sodium silver bromide NaAg4Br5 in I4/mmm, ε_biax = -1.6% in the (001) plane by DD-RSH-CAM -> calculated VBM–CBM gap 3.3 eV
manganese zinc carbide Mn3ZnC in Pm-3m by mBEEF -> average volume per atom 13 Å3/atom
PbAsO2I in Cmcm by DFT (PBEsol) -> ΔHf -1.1 eV per atom
TiCo4Ga intermetallic in F-43m by mBEEF (remark: doubtful) -> magnetization M 0.7 μB/atom
Rb3LaF6 in C2/m by SevenNet-0 (machine-learned potential) -> isotropic shear modulus μ (Hill approximation) 10.29 GPa, isotropic Young's modulus in the Voigt–Reuss–Hill (VRH) scheme 27.16 GPa, ν (Hill average) 0.319, polycrystalline longitudinal elastic wave velocity vl 3.303 km/s, polycrystalline transverse sound velocity 1.702 km/s, elastic Debye temperature θD 197.2 K
LaScPt2Zn in I-4m2, -1.5% biaxial strain in the (001) plane by PET-OMAD-S (machine-learned potential) -> average volume per atom 20 Å3/atom
ZrRuTe in F-43m by HSE06 hybrid DFT -> calculated VBM–CBM gap 1.7 eV
strontium yttrium oxide SrY2O4 in Fd-3m by DD-RSH-CAM -> calculated direct gap Eg,dir 7.116 eV; vs expt.: SrY2O4 (Pnma): band gap 6.1 eV (vacuum-ultraviolet reflectance)
NbIrAgPt intermetallic in Pmmm by PBEsol+SOC (remark: doubtful: it includes the strain energy of another functional's geometry) -> ΔHf -0.1 eV per atom
BaMgSbH in P3m1 by mBEEF -> ΔHf -0.8 eV per atom
Sc7Ti intermetallic in P-6m2 by r2SCAN meta-GGA -> D(E) averaged from about 0.4 eV below to about 0.4 eV above EF 1.620 states/eV per atom, isotropic shear modulus μ (Hill approximation) 30.40 GPa, isotropic Young's modulus in the Voigt–Reuss–Hill (VRH) scheme 78.04 GPa, largest normal-mode wavenumber at the simulation cell's Brillouin-zone center 245.3 1/cm, enthalpy of mixing ΔH_mix with respect to pure P63/mmc titanium and P63/mmc scandium 46.41 meV per atom, ν (Hill average) 0.283
GaAl3BP5 in R3m by r²SCAN+rVV10 -> average volume per atom 19 Å3/atom
CoPtNiAl3 intermetallic in P4mm by DFT (PBEsol) -> bulk modulus 190 GPa
MgSnO3 in R32 by HSE06 hybrid DFT -> calculated VBM–CBM gap 4.0 eV; vs expt.: MgSnO3 (phase not stated): optical gap 3.38 eV (film, direct allowed, spray-deposited from 1:1 Mg:Sn solution, annealed at 500 C, Tauc plot)
titanium sulfide TiS in P-6m2 by DFT (PBEsol) -> D(E) averaged from about 0.2 eV below to about 0.2 eV above EF 0.189 states/eV per atom, avg. Fermi velocity vF 2.224 10⁵ m/s
Sr3SSe2 in P-3m1 by DFT (PBEsol) -> hole effective mass (harmonic mean over directions) 0.463 m₀, isotropic shear modulus μ (Hill approximation) 30.86 GPa, isotropic Young's modulus in the Voigt–Reuss–Hill (VRH) scheme 76.20 GPa, C11 86.52 GPa, C12 24.48 GPa
Al3BP4 in Pmm2 by PET-MAD-S 1.6 (machine-learned potential) -> average volume per atom 18 Å3/atom
Hf2TaTiN2 in Amm2 by r2SCAN meta-GGA -> ΔHf -1.3 eV per atom
InGa2Ge in Pmmm by HSE12 (remark: doubtful: the k-mesh, or the interpolation on it, may be too coarse) -> D(E) averaged from about 0.2 eV below to about 0.2 eV above EF 0.373 states/eV per atom, avg. Fermi velocity vF 9.338 10⁵ m/s
Ga2S2BrI in Pmm2 by r²SCAN+rVV10 (remark: doubtful) -> hole effective mass (harmonic mean over directions) 0.467 m₀
strontium tin nitride SrSnN2 in I-42d by DFT (PBEsol) (remark: doubtful) -> ⟨ε∞⟩ 6.568, static refractive index n(0) averaged over directions 2.563
tantalum niobium sulfide Ta5NbS6 in P-31m by r2SCAN meta-GGA -> average volume per atom 15 Å3/atom
Sn3S2Se4 in P3m1, +1% [0001] uniaxial strain, lateral dimensions fixed by rVV10 -> strain-induced change in total energy 0.255 meV per atom, uniaxial stress (tension positive) 0.305 GPa
yttrium niobium phosphide YNbP2 in R-3m, lattice parameters set to YHfP2 values by DFT (PBEsol) -> in-plane ρλ product 18.30 10⁻¹⁶ Ω m², out-of-plane (c-axis) ρλ product 24.68 10⁻¹⁶ Ω m²
Na5CuO2Te in P4/mmm by DFT (PBEsol) -> average volume per atom 20 Å3/atom
TiZrWN3 in P-6 by r²SCAN+SOC -> D(E) averaged from about 0.2 eV below to about 0.2 eV above EF 0.505 states/eV per atom, unscreened plasma energy averaged over polarisation directions 3.242 eV, in-plane Drude plasma frequency 3.427 eV, unscreened plasma frequency along c 2.836 eV, ρ0λ averaged over transport directions 15.28 10⁻¹⁶ Ω m², in-plane ρλ product 14.06 10⁻¹⁶ Ω m²
W2SeSTe2 in Pm by r²SCAN+rVV10 -> average volume per atom 22 Å3/atom
Bi3SbSeTe5 in Cm by rVV10 -> bulk modulus 34 GPa
yttrium vanadium selenide YVSe4 in I4_1/a by HSE06 hybrid DFT -> average volume per atom 25 Å3/atom
silver bismuth gallium selenide Ag2BiGaSe4 in I-4 by PBE0 -> min. optical phonon freq. at Γ (imag. as negative) 22.82 1/cm
full-Heusler MnCo2Sb by HSE06 hybrid DFT -> average volume per atom 13 Å3/atom
D022-Mn3Ga in I4/mmm, uniaxial strain ε = +1% along [001] by r2SCAN meta-GGA -> lattice parameter a 3.806 Å, c-axis lattice parameter 7.385 Å, D_calc 7.281 g/cm^3, mean nearest-neighbour distance 2.651 Å, shortest bond length from Ga to its first coordination sphere 2.651 Å, longest Ga–neighbour distance in the first coordination sphere 2.691 Å; vs expt.: unstrained Mn3Ga (I4/mmm): a = 3.909, c = 7.098 Å (300 K, powder XRD); unstrained Mn3Ga (tetragonal, I4/mmm): density 7184 kg/m³ (300 K, from X-ray cell)